Computed values

Within PBE+U, Li3FeP2O8 (P21/m, no. 11) is found to have a magnetization M of 0.00 μ_B/atom.
Within PBEsol, NbFeCo3Cu3 (P-4m2, no. 115) (-1.2% uniaxial strain parallel to [001]) is found to have a magnetization M of 0.56 μ_B/atom.
Within r2SCAN, CoRu (R-3m) is found to have a magnetization M of 1.13 μ_B/atom.
Within PBEsol, NaCoO2 (Pmmn, no. 59) (+2% uniaxial strain parallel to [001]) is found to have a magnetization M of 0.50 μ_B/atom.
Within LDA, YCo5 (P6/mmm, no. 191) (-2.25% uniaxial strain parallel to [0001]) (remark: doubtful: the smearing may have much effect on the result) is found to have a magnetization M of 1.07 μ_B/atom. Measurements on YCo5 (P6/mmm) find a net moment of 1.4 μB/atom (at 4 K, by SQUID magnetometry, on a single crystal).
NiCo2AgAl2 (P-4m2, no. 115) was studied in PBEsol, where its magnetization M equals 0.50 μ_B/atom.
GdYSi4 (I-4m2, no. 119) (strained +3.38% in shear between [001] and [100]) was studied in WC, where its magnetization M equals 1.13 μ_B/atom.
Within r2SCAN, Fe2Cr2O7 (C2/m, no. 12) is found to have a magnetization M of 1.27 μ_B/atom.
Mn2CO (R-3m, no. 166) was studied in LDA, where its magnetization M equals 1.27 μ_B/atom.
Within WC, Cs2IrCl6 (Fm-3m, no. 225) is found to have a magnetization M of 0.11 μ_B/atom.
Within PBEsol, FeNiCdPb (P4mm) is found to have a magnetization M of 0.65 μ_B/atom.
A sheet of VCrCl6 (+0.5% uniaxial strain in its plane, at right angles to a shortest lattice vector) was studied in r2SCAN, where its magnetization M equals 0.62 μ_B/atom.